crystal; symmetry; functional; average volume per atom [Å^3/atom]; experiment
TiNi6Ga; P4/mmm; r²SCAN; 11.2; -
BaSeF; Cmce; r²SCAN; 25.6; -
Pd3Bi2S2; C2/m; r2SCAN+rVV10; 20.9; -
wolframite-type MgWO4; P2/c; r²SCAN; 10.9; volume = 10.98 Å³/atom (diffraction)
Mg2TeS; R3m; r2SCAN+rVV10; 27.6; -
SrV4O9; P4/n; r²SCAN; 13.3; volume = 13.19 Å³/atom (diffraction)
LiCd2GaS4; I-42m; r²SCAN; 22.7; -
AgIn3Sb2Te2; P-4m2; HSEsol; 33.4; -
Ba4In2O6(O2); P4/mmm; r2SCAN+rVV10; 17.3; -
In2SbTe; P4/mmm; r2SCAN+rVV10; 28.5; -
PbSe2; R-3m; r2SCAN+rVV10; 26.4; -
Ti2PtGa; P4/mmm; r²SCAN; 15.5; -
AgSn2Sb3; P-3m1; r²SCAN; 27.0; -
BaAg6O4; Pnna; HSE06; 18.1; volume = 17.40 Å³/atom (diffraction)
Mg3PtAl3Ge2; P-62m; PBEsol; 17.4; -
La2(CN2)NCl; Cmmm; r²SCAN; 18.2; volume = 18.23 Å³/atom (293 K, diffraction)
CaGeO3 wollastonite; P-1; HSE06; 14.6; volume = 14.31 Å³/atom (diffraction)
Ba2RhZn; P63/mmc; vdW-DF3-opt2; 35.2; -
TaRhGa; Pnma; r²SCAN; 15.8; -
As2Te2S; R-3m; r2SCAN+rVV10; 25.6; -
ScSb3Te6; R-3m; optB86b-vdW; 32.1; -
ScSeS; C2/m; r2SCAN+rVV10; 21.2; -
ScHfN2; P63/mmc; r²SCAN; 11.4; -
GdSnTe; P4/nmm; r2SCAN+rVV10; 28.3; -